Computed values

Formula, Symmetry, System, Method, Remark, Result, observed
4H-carborundum, -, "Bi-on-Si substitution (BiSi) (site 1 of 2), 1 in 16", DFT-PBEsol, -, substitution energy E_sub 6.51 eV, -
monoclinic SnZnHf4, C2/m, "(010) face, 5.4 Å film", PET-OMat-S (machine-learned potential), -, surface energy per unit area 1.69 J m-2, -
Hf4TaC5, I4/m, "neutral Ta-on-Hf antisite, 30-atom cell, from the pure elements", DFT-PBEsol, -, defect formation energy 0.64 eV, -
BiSb3SeTe5, Cm, -, DFT-PBEsol, -, enthalpy of formation -0.16 eV atom⁻¹, -
monoclinic As2Se3 (diarsenic triselenide), C2/m, "ultrathin sheet, 1 layer", revPBE+D3(BJ), -, conduction band minimum below the vacuum level 4.21 eV, -
monoclinic Pd2PtTiSi4, Pm, "neutral Pd on the Ti site (PdTi), 32-atom cell, from the pure elements", DFT (LDA), -, defect formation energy 1.21 eV, -
NbSSe, -, "Bi substituting for Nb in a sheet, 25% Bi", DFT-r2SCAN, -, density of states N(E) averaged over approximately E_F ± 0.4 eV 0.297 states/eV per atom, -
Na2MgSn, P63/mmc, -, DFT-PBE, -, volume 28.4 A^3/atom, "volume 27.85 Å³/atom (293 K, diffraction)"
TiAl2, Cmmm, "neutral Al vacancy (site 3 of 3), 36-atom cell, Ti-rich", DFT-r2SCAN, -, defect formation energy 1.92 eV, -
beta-BiI, C2/m, "S substituting for I (site 1 of 2), 1 in 12", PBE+D3(BJ), -, "unit-cell parameter a 14.31 Å; lattice parameter b 4.333 Å; unit-cell parameter c 10.57 Å; ⟨d_NN⟩ (dopant site, 2-fold coordination) 2.615 Å; volume change per atom -2.606 %", -
Sr3CrN3, P63/m, "(0001) surface, 13.1 Å film", PW91, doubtful, workfunction 2.51 eV, -
rhombohedral PtTe, R-3m, "neutral N interstitial (N(i)), 28-atom cell, Te-rich", DFT-PBEsol, -, defect formation energy 2.90 eV, -